{"compound": "Mg2NiZnGe2", "space_group": "P-4m2", "system": "(100) surface, no spin", "method": "DFT-PBEsol", "surface energy γ [J/m²]": 1.0}
{"compound": "HfZr7O12S4", "space_group": "P2221", "method": "DFT-r2SCAN", "K_0 [GPa]": 185}
{"compound": "sulvanite Cu3VS4", "method": "PBEsol with ACBN0's U's", "mean Hubbard parameter U for the p states of the most electronegative anion (ACBN0) [eV]": 1.5}
{"compound": "BeP2 (beryllium diphosphide)", "space_group": "P2_1", "method": "DFT-HSE06", "volume [Å³/atom]": 16}
{"compound": "As1 Fe3 Ga1 Te3", "space_group": "P-3m1", "method": "DFT-r2SCAN", "K_0 [GPa]": 31}
{"compound": "Hf2 O6 Te1", "space_group": "P2_1/c", "method": "r2SCAN+D4", "static dielectric constant κ": 23}
{"compound": "As1 K1 Si1", "space_group": "P6_3mc", "method": "r2SCAN+rVV10", "volume [Å³/atom]": 26}
{"compound": "Pb1 Tl1", "space_group": "P6_3/mmc", "method": "DFT (LDA)", "calculated band gap E_g [eV]": 0.0}
{"compound": "Os2 Si2 Tm1", "space_group": "I4/mmm", "method": "DFT-r2SCAN", "volume [Å³/atom]": 16}
{"compound": "Ca3 Mg2 N2 O2", "space_group": "R-3m", "system": "temperature: 300, grain: 20", "method": "Boltzmann equation in PET-MAD, on a structure that the potential relaxed and DFT didn't", "MLIP-BTE ⟨κ_lat⟩ at 300 K [W/(m K)]": 9.58, "maximum directional lattice thermal conductivity κ_lat at T = 300 K (BTE with MLIP force constants) [W/(m K)]": 10.77, "κ_L along the lowest-κ direction at 300 K (MLIP, BTE) [W/(m K)]": 7.21, "max-to-min anisotropy ratio of the phonon thermal conductivity at 300 K from BTE calculations with a machine-learned force field": 1.49, "isotopically pure mean κ_L at 300 K (MLIP, BTE) [W/(m K)]": 9.76, "mean frequency-normalised phonon linewidth at 300 K from MLIP-based Boltzmann transport [%]": 1.99}
{"compound": "Pt1 S4 Si1 Tl2", "space_group": "I4/mcm", "method": "r2SCAN+rVV10", "mass per unit volume [g/cc]": 6.82, "decomposition energy (negative if stable) [meV atom⁻¹]": 28, "crystal binding energy relative to isolated atoms [eV per atom]": 4.11}
{"compound": "Hf2 N3 Ta2", "space_group": "I4/mmm", "method": "DFT-PBEsol", "shear modulus [GPa]": 152, "Young modulus [GPa]": 387}
{"compound": "Pb1 S2 Sn1", "space_group": "R3m", "system": "wavelength: 248", "method": "HSE06 with independent particles, at long wavelengths", "static refractive index (HSE06, independent-particle approximation)": 3.88, "zero-frequency IPA birefringence from the HSE06 band structure": 0.034}
{"compound": "Hg2GeSe4", "space_group": "Fddd", "method": "r2SCAN+rVV10", "mass per unit volume [g/cc]": 6.87, "decomposition energy (negative if stable) [meV atom⁻¹]": 107, "crystal binding energy relative to isolated atoms [eV per atom]": 2.50, "lab value": "Hg2GeSe4 (low-temperature tetragonal, I-4): density = 7.241 g/cm³ (150 K, calculated from lattice parameters, X-ray)"}
{"compound": "Li2MgTiO4", "space_group": "Pc", "method": "DFT-r2SCAN", "formation energy [eV per atom]": -2.8}
{"compound": "P2 Sn1 Te1 Zn2", "space_group": "I-4m2", "method": "DFT-HSE06", "m*_DOS,h (HSE06) [m0]": 0.30, "electron density-of-states effective mass (HSE06) [m0]": 0.16, "hole Fermi surface complexity factor (HSE06)": 0.8, "m_h* in the lightest direction (HSE06) [m0]": 0.29, "largest eigenvalue of the HSE06 hole effective mass tensor [m0]": 0.57, "min[E_VB1(k) − E_VB2(k)] for the top two valence bands near the VBM (HSE06) [eV]": 0.14}
{"compound": "Ga1 Ni2 Sc7", "space_group": "Cmc2_1", "method": "DFT-r2SCAN", "Fermi speed [10⁵ m/s]": 1.14}
{"compound": "Ca1 O8 Ta2 Th1", "space_group": "C2", "method": "DFT-HSE06", "calculated band gap E_g [eV]": 5.8}
{"compound": "akimotoite (MgSiO3)", "space_group": "R-3", "method": "DFT-r2SCAN", "formation energy [eV per atom]": -3.0, "lab value": "formation enthalpy = -1509 kJ/mol (akimotoite, 298 K)"}
{"compound": "As6 Bi3 Sn1", "space_group": "R3m", "method": "r2SCAN+rVV10", "magnetic moment per atom [μB per atom]": 0.0}
{"compound": "Ge4 Mg1 Se2", "space_group": "R-3m", "method": "HSE06+D3", "magnetic moment per atom [μB per atom]": 0.0}
{"compound": "As2 Ni1 S4", "space_group": "P2_1/c", "method": "HSE06+D3", "calculated minimum vertical gap between the valence and conduction bands [eV]": 1.98, "mass per unit volume [g/cc]": 3.83, "decomposition energy (negative if stable) [meV atom⁻¹]": 160}
{"compound": "In1 Nb6 Sn1", "space_group": "Pm-3", "system": "gap: HSE06", "method": "Meep, on PBEsol", "mask ΔBF between two pitches [nm]": 8.9, "image contrast of the mask's dense lines [%]": 92.7}
{"compound": "Ba5 Bi3", "space_group": "P6_3/mcm", "method": "DFT-HSE06", "calculated minimum vertical gap between the valence and conduction bands [eV]": 0.20}
{"compound": "Ta7 W1", "space_group": "Im-3m", "method": "DFT-r2SCAN", "volume [Å³/atom]": 18}
{"compound": "Cd1 O4 Zn3", "space_group": "P-4m2", "method": "DFT-HSE06", "calculated band gap E_g [eV]": 1.7, "lab value": "Cd1 O4 Zn3 (alloy, P63mc): band gap = 2.46 eV (film, near-band-edge luminescence)"}
{"compound": "GaTe (gallium(II) telluride)", "space_group": "I4/mcm", "method": "r2SCAN+rVV10", "volume [Å³/atom]": 28, "lab value": "GaTe (C2/m): volume = 29.94 Å³/atom (diffraction)"}
{"compound": "Li2HfTiIr2GeSi", "space_group": "P-4m2", "method": "DFT-r2SCAN", "formation energy [eV per atom]": -0.9}
{"compound": "Ca2SnSiO4Br2", "space_group": "P-1", "method": "DFT-HSE06", "calculated minimum vertical gap between the valence and conduction bands [eV]": 4.82, "calculated fundamental gap including spin–orbit effects [eV]": 4.74}
{"compound": "(001)-oriented Bi2 La4 Sb1 surface", "space_group": "I-42d", "method": "DFT-PBEsol", "surface energy γ [J/m²]": 0.9}
{"compound": "Cs2Te2S", "space_group": "Pnma", "method": "r2SCAN+rVV10", "formation energy [eV per atom]": -1.0}
{"compound": "SnTa2MoTeSe2S3", "space_group": "P-1", "method": "DFT-HSE06", "calculated band gap E_g [eV]": 0.7}